NbSnPtS$_{6}$ (space group P3m1, trigonal) / r2SCAN+rVV10 / lattice constant a 3.532 Å / lattice constant c 17.12 Å / density 5.379 g/cm³ / mean distance to the nearest neighbour 2.477 Å
InGaMgO$_{4}$ (space group R3m, rhombohedral), -1.6% (0001) biaxial strain / r²SCAN / lattice constant a 3.289 Å / lattice constant c 25.66 Å / density 5.653 g/cm³ / mean distance to the nearest neighbour 1.975 Å / shortest distance from O to its first shell of neighbours 1.900 Å / longest distance from O to its first shell of neighbours 2.178 Å
CdHgZn$_{2}$S$_{4}$ (space group I$\bar{4}$2m, tetragonal) / HSE / lattice constant a 5.631 Å / lattice constant c 11.46 Å / density 5.229 g/cm³ / mean distance to the nearest neighbour 2.412 Å / shortest distance from S to its first shell of neighbours 2.369 Å / longest distance from S to its first shell of neighbours 2.550 Å
In$_{2}$AlNAs$_{2}$ (space group P$\bar{3}$m1, trigonal) / r²SCAN / lattice constant a 3.632 Å / lattice constant c 9.351 Å / density 6.536 g/cm³ / mean distance to the nearest neighbour 2.518 Å
Be$_{5}$Fe (space group F$\bar{4}$3m, cubic), without spin polarization / GGA-PBEsol / lattice constant a 5.772 Å / density 3.486 g/cm³ / mean distance to the nearest neighbour 2.144 Å [lab value: Be5Fe (UNi5 type, F-43m): a = 5.884 Å; Be5Fe (phase not stated): density 3.289 g/cm³ (X-ray density)]
ScZrTaO$_{6}$ (space group P4$_{2}$nm, tetragonal) / r²SCAN / lattice constant a 4.806 Å / lattice constant c 9.537 Å / density 6.227 g/cm³ / mean distance to the nearest neighbour 2.018 Å / shortest distance from Zr to its first shell of neighbours 2.094 Å / longest distance from Zr to its first shell of neighbours 2.117 Å
Nb$_{3}$Ru (space group Cmcm, orthorhombic) / r²SCAN / lattice constant a 6.453 Å / lattice constant b 9.083 Å / lattice constant c 4.558 Å / density 9.441 g/cm³ / mean distance to the nearest neighbour 2.779 Å / shortest distance from Nb to its first shell of neighbours 2.778 Å
Fe3Ir13 (space group Amm2) / r²SCAN / lattice constant a 7.624 Å / lattice constant b 7.597 Å / lattice constant c 7.696 Å / density 19.87 g/cm³ / mean distance to the nearest neighbour 2.677 Å
Mn$_{2}$Au$_{3}$Al (space group P4mm, tetragonal) / GGA-PBEsol / lattice constant a 3.379 Å / lattice constant c 8.366 Å / density 12.65 g/cm³ / mean distance to the nearest neighbour 2.687 Å
Al$_{3}$B$_{2}$Sb$_{5}$ (space group I$\bar{4}$m2, tetragonal), -3% (001) biaxial strain / HSE / lattice constant a 3.938 Å / lattice constant c 30.27 Å / density 5.034 g/cm³ / mean distance to the nearest neighbour 2.460 Å / shortest distance from B to its first shell of neighbours 2.332 Å / longest distance from B to its first shell of neighbours 2.340 Å
Sr3In2O6 (space group I4/mmm), +1.5% biaxial strain in the (001) plane / r²SCAN / lattice constant a 4.188 Å / lattice constant c 20.23 Å / density 5.506 g/cm³ / mean distance to the nearest neighbour 2.193 Å / shortest distance from O to its first shell of neighbours 2.061 Å / longest distance from O to its first shell of neighbours 2.128 Å
SrO$_{2}$ (strontium peroxide) (space group I4/mmm, tetragonal), P = 9 GPa / HSE / lattice constant a 3.459 Å / lattice constant c 6.448 Å / density 5.149 g/cm³ / mean distance to the nearest neighbour 1.806 Å / shortest distance from O to its first shell of neighbours 1.462 Å / longest distance from O to its first shell of neighbours 1.462 Å [lab value: SrO2 (C11 type, I4/mmm) at ambient pressure: a = 3.56, c = 6.56 Å; SrO2 (tetragonal, I4/mmm) at ambient pressure: density 4.7 g/cm³]
MoNi$_{2}$ (space group P6/mmm, hexagonal) / r²SCAN / lattice constant a 4.069 Å / lattice constant c 2.513 Å / density 9.832 g/cm³ / mean distance to the nearest neighbour 2.404 Å
EuSrTi$_{2}$O$_{6}$ (space group I$\bar{4}$2m, tetragonal), P = 2 GPa / GGA-PBEsol / lattice constant a 5.435 Å / lattice constant c 7.820 Å / density 6.200 g/cm³ / mean distance to the nearest neighbour 2.066 Å / shortest distance from Sr to its first shell of neighbours 2.558 Å / longest distance from Sr to its first shell of neighbours 2.949 Å
C5H4F2OS2 (space group C2/c), +0.5% biaxial strain in the (100) plane / HSE06+D3 / lattice constant a 13.92 Å / lattice constant b 7.836 Å / lattice constant c 7.357 Å / density 1.624 g/cm³ / mean distance to the nearest neighbour 1.281 Å / shortest distance from H to its first shell of neighbours 1.087 Å
ZrPd2Ga (space group Fm-3m) / GGA-PBEsol / lattice constant a 6.368 Å / density 9.615 g/cm³ / mean distance to the nearest neighbour 2.757 Å [lab value: a = 6.375 Å (polycrystal, powder XRD)]
Sc$_{2}$FeAl$_{4}$Sn$_{2}$ (space group I4/mmm, tetragonal) / GGA-PBEsol / lattice constant a 4.159 Å / lattice constant c 19.28 Å / density 4.891 g/cm³ / mean distance to the nearest neighbour 2.652 Å
NdS$_{2}$ (neodymium disulfide) (space group P2$_{1}$/c, monoclinic) / GGA-PBEsol / lattice constant a 7.919 Å / lattice constant b 3.957 Å / lattice constant c 7.857 Å / density 5.622 g/cm³ / mean distance to the nearest neighbour 2.573 Å / β of the conventional cell 90.21 ° [lab value: NdS2 (tetragonal): density 5.34 g/cm³]
MoPd (space group Pmma, orthorhombic) / r²SCAN / lattice constant a 4.460 Å / lattice constant b 2.719 Å / lattice constant c 4.956 Å / density 11.18 g/cm³ / mean distance to the nearest neighbour 2.719 Å / shortest distance from Pd to another atom 2.719 Å
CrNi$_{3}$Al$_{2}$ (space group Cmmm, orthorhombic), parallel spins / GGA-PBEsol / lattice constant a 4.058 Å / lattice constant b 12.19 Å / lattice constant c 2.843 Å / density 6.662 g/cm³ / mean distance to the nearest neighbour 2.465 Å
B2 CuZr, uniaxial [111] strain of +1.5% / GGA-PBEsol / lattice constant a 3.232 Å / density 7.614 g/cm³ / mean distance to the nearest neighbour 2.786 Å / shortest distance from Cu to its first shell of neighbours 2.786 Å / longest distance from Cu to its first shell of neighbours 2.836 Å / mean transverse strain -0.510 % [lab value: unstrained CuZr (amorphous, metallic glass): density 7.33 g/cm³; unstrained CuZr (Pm-3m): a = 3.256 Å (reference value quoted for comparison with XRD)]
C$_{2}$H$_{7}$N$_{3}$S$_{2}$ (space group P$\bar{1}$, triclinic), P = 2 GPa / r2SCAN+D3(BJ) / lattice constant a 4.513 Å / lattice constant b 6.891 Å / lattice constant c 8.275 Å / density 1.826 g/cm³ / mean distance to the nearest neighbour 1.190 Å / shortest distance from N to its first shell of neighbours 1.027 Å
Ba$_{2}$CdSe$_{2}$F$_{2}$ (space group P$\bar{4}$m2, tetragonal) / HSE / lattice constant a 4.277 Å / lattice constant c 9.635 Å / density 5.493 g/cm³ / mean distance to the nearest neighbour 2.666 Å / shortest distance from Ba to its first shell of neighbours 2.639 Å / longest distance from Ba to its first shell of neighbours 2.639 Å
Ag$_{6}$AsPS$_{6}$ (space group R3, rhombohedral), P = 1 GPa / r²SCAN / lattice constant a 10.56 Å / lattice constant c 9.029 Å / density 5.396 g/cm³ / mean distance to the nearest neighbour 2.304 Å / shortest distance from As to its first shell of neighbours 2.280 Å / longest distance from As to its first shell of neighbours 2.280 Å
Co3Pt4Cu5 (space group P3m1), +1.5% uniaxial strain along [11-20] / GGA-PBEsol / lattice constant a 2.636 Å / lattice constant c 25.19 Å / density 13.83 g/cm³ / mean distance to the nearest neighbour 2.517 Å / shortest distance from Co to its first shell of neighbours 2.380 Å / longest distance from Co to its first shell of neighbours 2.675 Å
AgBi$_{2}$Sb (space group Pmmm, orthorhombic) / GGA-PBEsol (remark: doubtful) / lattice constant a 4.246 Å / lattice constant b 4.365 Å
Al$_{4}$GaN$_{4}$As (space group I$\bar{4}$m2, tetragonal), uniaxial [001] strain of +3% / r²SCAN / lattice constant a 3.234 Å / lattice constant c 24.08 Å / density 4.069 g/cm³ / mean distance to the nearest neighbour 1.974 Å / shortest distance from As to its first shell of neighbours 2.374 Å / longest distance from As to its first shell of neighbours 2.374 Å
SnSi6C3Ge4 (space group Cm), +0.75% uniaxial strain along [100] / GGA-PBEsol / lattice constant a 11.03 Å / lattice constant b 3.161 Å / lattice constant c 13.01 Å / density 4.513 g/cm³ / mean distance to the nearest neighbour 2.140 Å / shortest distance from Ge to its first shell of neighbours 2.313 Å
Bi$_{2}$In$_{2}$Sb$_{2}$Te$_{9}$ (space group C2/m, monoclinic) / r2SCAN+D3(BJ) / lattice constant a 22.35 Å / lattice constant b 4.310 Å / lattice constant c 10.56 Å / density 6.822 g/cm³ / mean distance to the nearest neighbour 2.984 Å / β of the conventional cell 102.5 °
Ca$_{2}$PdIrIn (space group Pmmn, orthorhombic), Pmmn ordering, 0% unlike pairs / r²SCAN / lattice constant a 4.354 Å / lattice constant b 5.876 Å / lattice constant c 17.66 Å / density 7.254 g/cm³ / mean distance to the nearest neighbour 2.807 Å
Li2HgGeS2Se2 (space group Fmm2), +1% biaxial strain in the (001) plane / HSE / lattice constant a 8.034 Å / lattice constant b 8.205 Å / lattice constant c 11.21 Å / density 4.575 g/cm³ / mean distance to the nearest neighbour 2.363 Å / shortest distance from S to its first shell of neighbours 2.232 Å
Fe$_{6}$BP$_{2}$ (space group P$\bar{6}$2m, hexagonal), without spin polarization / r²SCAN / lattice constant a 5.516 Å / lattice constant c 3.356 Å / density 7.658 g/cm³ / mean distance to the nearest neighbour 2.149 Å